- Mg$_{6}$SnAl [#123], +0.5% (100) biaxial strain: vdW-DF2 average DOS within approximately ±0.2 eV of the Fermi level 0.439 states/eV per atom, strain energy 0.168 meV atom⁻¹, avg. in-plane stress (+ = tension) 0.371 GPa
- ordered Fe$_{3}$Ga$_{0.5}$In$_{0.5}$ [#123]: BEEF-vdW average DOS within approximately ±0.2 eV of the Fermi level 0.466 states/eV per atom, spin polarization near the Fermi level -54.74 %, highest spin moment of any atom 2.457 μ_B
- AlSe$_{2}$ [#1]: OFR2 (remark: doubtful: it includes the strain energy of another functional's geometry) E$_{f}$ -0.66 eV atom⁻¹
- Mg$_{4}$LaIn$_{3}$ [#123]: HSE06 elastic stiffness constant C$_{33}$ 76.64 GPa, elastic stiffness constant C$_{44}$ 28.59 GPa, Voigt-Reuss-Hill Poisson ratio ν$_{VRH}$ 0.257, longitudinal acoustic velocity (polycrystalline average) 4.205 km/s, transverse acoustic velocity v$_{T}$ in polycrystalline form 2.405 km/s, Debye temperature Θ$_{D}$ from the average sound velocity 267.1 K
- VAl$_{2}$ [#139]: r²SCAN+D3(BJ) (remark: not the ground state) average DOS within approximately ±0.2 eV of the Fermi level 0.670 states/eV per atom, average v$_{F}$ 3.390 10⁵ m/s, spin polarization near the Fermi level 25.39 %, highest spin moment of any atom 0.804 μ_B
- KInCl3 [R3]: PBEsol elastic stiffness constant C$_{13}$ 15.56 GPa, elastic stiffness constant C$_{33}$ 18.76 GPa, elastic stiffness constant C$_{44}$ 8.98 GPa, Voigt-Reuss-Hill Poisson ratio ν$_{VRH}$ 0.356, longitudinal acoustic velocity (polycrystalline average) 3.104 km/s, transverse acoustic velocity v$_{T}$ in polycrystalline form 1.468 km/s
- Ta$_{6}$C [#162]: HSEsol (remark: doubtful: the cell is unstable against strain in DFT) elastic stiffness constant C$_{11}$ -5026 GPa, elastic stiffness constant C$_{12}$ 5554 GPa, elastic stiffness constant C$_{13}$ 159.1 GPa, elastic stiffness constant C$_{33}$ 386.6 GPa, elastic stiffness constant C$_{44}$ -731.9 GPa
- CuSbN2 [I-42d]: vdW-DF2 B$_{0}$ 100 GPa
- Co5Pt2 [C2/m]: PBEsol density 13.58 g/cm^3, nearest-neighbor distance averaged over all atoms 2.529 Å, unit-cell parameter a 8.131 Å, cell length b 3.611 Å, c lattice constant 5.767 Å, conventional unit cell angle β 98.44 °
- Sr$_{4}$Pd$_{3}$Sn [#25], cell parameters taken from Sr$_{4}$Ag$_{3}$Sn: PBEsol nearest-neighbor distance averaged over all atoms 2.971 Å, mean distance between the palladium site and the 2 closest atoms 2.761 Å
- VSn3S7Se [P3m1], -3% biaxial strain in the (0001) plane: rVV10 perpendicular strain ε$_{⊥}$ along the (0001) normal 2.988 %
- Cs$_{4}$Na$_{2}$SbP [#187]: PBEsol elastic stiffness constant C$_{13}$ 8.68 GPa, elastic stiffness constant C$_{33}$ 13.94 GPa, elastic stiffness constant C$_{44}$ 9.47 GPa, Voigt-Reuss-Hill Poisson ratio ν$_{VRH}$ 0.264, longitudinal acoustic velocity (polycrystalline average) 2.426 km/s, transverse acoustic velocity v$_{T}$ in polycrystalline form 1.373 km/s
- Be$_{3}$HgZn$_{3}$Se$_{7}$ [#160]: PBEsol volume per atom 20.8 Å³ per atom
- FeCu$_{2}$Al$_{4}$ [#160]: MACE-MPA-0 (machine-learned potential) volume per atom 13.8 Å³ per atom
- Li2SiTe3 [Imm2]: r2SCAN volume per atom 29.5 Å³ per atom
- InB$_{2}$N$_{2}$Sb [#156]: rev-vdW-DF2 average DOS within approximately ±0.2 eV of the Fermi level 0.160 states/eV per atom
- MnGaGe [#129], magnetic ordering: ferromagnetic: LDA (remark: doubtful: the result may owe much to the strain of another method's geometry) total magnetic moment per atom 0.72 Bohr magnetons per atom; vs measured: MnGaGe (Cu2Sb type, P4/nmm): saturation moment per atom 0.553 μB
- C$_{5}$H$_{5}$NTe$_{3}$ [#2]: r²SCAN+D3(BJ) electron effective mass 1.11 m_0
- TiRuAl$_{3}$ [#156]: SevenNet-l3i5 (machine-learned potential) volume per atom 16.7 Å³ per atom
- NbGeC$_{2}$ [#156], +2% biaxial strain parallel to (0001), zero out-of-plane strain: r2SCAN nearest-neighbor distance averaged over all atoms 2.047 Å, shortest C nearest-neighbour distance 2.018 Å, longest C bond length in the first coordination shell 2.187 Å
- H$_{5}$NCl$_{2}$ [#44], under +1.8% shear between [010] and [001]: LDA strain energy 0.031 meV atom⁻¹, tangential stress 0.043 GPa
- Zr$_{2}$Pt$_{6}$B [#225]: SevenNet-l3i5 (machine-learned potential) (remark: without LO-TO splitting) highest optical phonon frequency at Γ 323 cm⁻¹
- Ni$_{4}$Cu$_{5}$Sn$_{3}$ [#156], cell parameters taken from Ni$_{4}$Cu$_{5}$Al$_{3}$: HSE06 theoretical band-gap energy 0.00 eV
- Zr3IrCo2 [P-3m1], on the lattice of Ti3IrCo2: PBEsol (remark: doubtful) total magnetic moment per atom 0.04 Bohr magnetons per atom
- Mg2Hg3S5 [I-4m2]: HSE06 density 5.471 g/cm^3, nearest-neighbor distance averaged over all atoms 2.499 Å, unit-cell parameter a 4.132 Å, c lattice constant 28.83 Å, mean distance between the mercury site and the 4 closest atoms 2.563 Å
- ScAg$_{2}$Zn [#225]: r2SCAN E$_{f}$ -0.23 eV atom⁻¹
- AgTe$_{2}$O$_{5}$ [#15]: r²SCAN+D3(BJ) unit-cell parameter a 12.55 Å, cell length b 5.331 Å, c lattice constant 7.823 Å, density 6.174 g/cm^3, nearest-neighbor distance averaged over all atoms 1.921 Å, conventional unit cell angle β 114.4 °
- Pb$_{3}$Hg$_{2}$S$_{4}$Se [#119]: PET-OMat-S (machine-learned potential) volume per atom 33.2 Å³ per atom
- Ag$_{3}$BiO$_{4}$ [#38]: PBEsol E$_{f}$ -0.27 eV atom⁻¹
- C6N6O3 [P21], +2.25% biaxial strain in the (001) plane, other dimensions held: r²SCAN+rVV10 (remark: doubtful) directionally averaged hole effective mass (harmonic mean) 6.175 m_0
- NiPt [P2/m], +1% uniaxial strain along [001]: HISS average DOS within approximately ±0.4 eV of the Fermi level 0.306 states/eV per atom, spin polarization near the Fermi level -20.11 %, highest spin moment of any atom 1.335 μ_B; vs measured: unstrained Ni0.5Pt0.5 (alloy, Fm-3m): ordered moment 0.28 μB (for Ni, magnetic diffuse neutron scattering)
- Cr$_{3}$BP [#63]: SevenNet-0 (machine-learned potential) (remark: doubtful: it relaxed to a cell whose proportions differ from the given one's by over 8%) G$_{H}$ 57.21 GPa, Young's modulus E in the Hill approximation 157.2 GPa, Voigt-Reuss-Hill Poisson ratio ν$_{VRH}$ 0.374, longitudinal acoustic velocity (polycrystalline average) 6.681 km/s, transverse acoustic velocity v$_{T}$ in polycrystalline form 2.997 km/s, Debye temperature Θ$_{D}$ from the average sound velocity 462.4 K